Computed values

* Na2ScSbTe4 [P2/m], Ti substituting for Sb, 1 in 4: SCAN+rVV10 net spin magnetic moment per cell 1.001 μB, maximum site-projected spin moment 0.919 μB
* orthorhombic Pt5Ru [Amm2, #38]: HSE06 (remark: doubtful: it includes the strain energy of another functional's geometry) ΔH_f 0.12 eV/atom
* monoclinic InPd2 [C2/m, #12], (110) surface, 14.7 Å film: r2SCAN density of states N(E) averaged over approximately E_F ± 0.2 eV 0.329 states/eV per atom
* monoclinic Zn3CuPt [C2/c, #15], Au at the Cu position, 1 in 6: r2SCAN lattice parameter along the a axis 4.572 Å, cell length b 13.68 Å, lattice parameter c 4.568 Å, average distance from the dopant site to its 12 nearest neighbors 2.741 Å, relative variation of the volume per atom 1.567 %
* Ge2Si2C [Imm2], B substituting for Si (site 1 of 4), 1 in 20: r2SCAN+SOC density of states N(E) averaged over approximately E_F ± 0.4 eV 0.091 states/eV per atom
* zinc-blende InSb [F-43m], Ti substituting for In, 1 in 16: PBEsol (remark: doubtful: the moment doesn't fit the electron count, so bands are partly filled on this k-mesh) theoretical energy gap between occupied and unoccupied states 0.000 eV
* In5Ga2P5As2 [Imm2], Si substituting for As (next to 4 In), 1 in 4: HSE06 (remark: doubtful: the cell isn't fully relaxed) theoretical widest gap in the density of states around E_F 0.792 eV, theoretical energy gap between occupied and unoccupied states 0.000 eV
* trigonal SnIn3Cu8 [P3m1, #156], neutral In antisite on the Cu site (site 1 of 4), 36-atom cell, from the pure elements: PBEsol defect formation enthalpy ΔH_f 0.86 eV
* triclinic ordered MgAs0.75P1.25 [P1, #1]: r2SCAN ΔH_f -0.43 eV/atom
* Sc4NiCu2Ga [R-3m], neutral Ga vacancy, 32-atom cell, from the pure elements: BEEF-vdW (remark: doubtful: it includes the strain energy of another functional's geometry) defect formation enthalpy ΔH_f 1.93 eV
* rhombohedral PdCoGe2Si2 [R3m, #160], In at the Si position (4-fold site), 1 in 8: r2SCAN lattice parameter along the a axis 3.894 Å, lattice parameter c 21.33 Å, average distance from the dopant site to its 4 nearest neighbors 2.638 Å, relative variation of the volume per atom 2.769 %
* Cr2MnO8, freestanding sheet: PBEsol valence band maximum below the vacuum level 8.26 eV
* CrAs2 [Pnn2]: HSE06 theoretical energy gap between occupied and unoccupied states 0.000 eV, maximum site-projected spin moment 3.005 μB
* monoclinic Ni6Pt2Fe [C2/m, #12], (001) surface, 14.4 Å film: optPBE-vdW density of states N(E) averaged over approximately E_F ± 0.2 eV 1.251 states/eV per atom, spin polarization ratio near the Fermi energy -57.87 %, maximum site-projected spin moment 2.838 μB
* tetragonal ZnZr2Mg2 [I4/mmm, #139]: PBEsol density of states N(E) averaged over approximately E_F ± 0.4 eV 0.754 states/eV per atom
* LaAg2Sn [P63/mmc]: r2SCAN density of states N(E) averaged over approximately E_F ± 0.2 eV 0.680 states/eV per atom
* tetragonal VO [P4/nmm, #129], (100) surface, 12.6 Å film: LDA vacuum work function 3.74 eV
* monoclinic Rb2HOCl [P21/m, #11], (010) surface, 8.8 Å film: sX-LDA valence band maximum below the vacuum level 6.08 eV
* trigonal NaKCsP [P-3m1, #164]: HSE12s theoretical smallest direct gap 0.922 eV
* rhombohedral UKF6 [R-3, #148], (11-20) surface, 3.8 Å film: r2SCAN E_surf 0.12 J/m2
* monoclinic ordered Rb2Cd0.5Zn0.5Sn [C2/m, #12], Ag at the Zn position, 1 in 4: r2SCAN (remark: doubtful: the moment doesn't fit the electron count, so bands are partly filled on this k-mesh) net spin magnetic moment per cell 0.750 μB, maximum site-projected spin moment 0.128 μB
* orthorhombic Sn2Zr5HfGe [Amm2, #38]: PBEsol cell volume per atom 21.3 Å³ per atom
* rhombohedral SnPbO3 [R-3, #148]: r2SCAN+rVV10 cell volume per atom 16.4 Å³ per atom; vs observed: SnPbO3 (Fd-3m): volume 15.39 Å³/atom (diffraction)
* orthorhombic MoCrC [Ima2, #46]: LDA (remark: doubtful: it includes the strain energy of another functional's geometry) ΔH_f 0.12 eV/atom